With MACE-MPA-0 (machine-learned potential), we obtain for Cu₃Sn intermetallic (P6₃/mmc, No. 194) an atomic volume of 15 Å³ per atom. When Cu3Sn (Cmcm) is measured, the volume is 14.29 Å³/atom (293 K, diffraction). Calculations on ordered GeS₀.₅Se₀.₅ (R3̄m, No. 166) with rev-vdW-DF2 (remark: without LO-TO splitting) yield a highest Γ-point phonon frequency of 194 cm-1. Calculations on lithium indate (Cmmm, No. 65) with mBJ yield an electron effective mass m* of 0.46 m_0. With LAK, we obtain for titanium ruthenium arsenide (TiRuAs) (P6̄2m, No. 189) (at 2 GPa) an average DOS within approximately ±0.2 eV of the Fermi level of 0.692 states/eV per atom. Calculations on ordered AlP₀.₂₅As₀.₇₅ (I4̄2m, No. 121) with PBE yield a reciprocal of the direction-averaged inverse hole effective mass of 0.257 m_0. Calculations on ZnSnSeTe (P6̄m2, No. 187) with PBE0 yield a theoretical lowest direct band-gap energy E_dir of 1.524 eV. With r2SCAN, we obtain for sodium niobium sulfide (NaNbS₂) (P6₃/mmc, No. 194) (-2.25% biaxial strain in the (0001) plane, other dimensions held) a theoretical lowest direct band-gap energy E_dir of 1.643 eV. With PBEsol, we obtain for SnGe2SiO8 (C2) (-3% biaxial strain in the (100) plane) a d_max from Ge to its first coordination shell of 1.759 angstrom.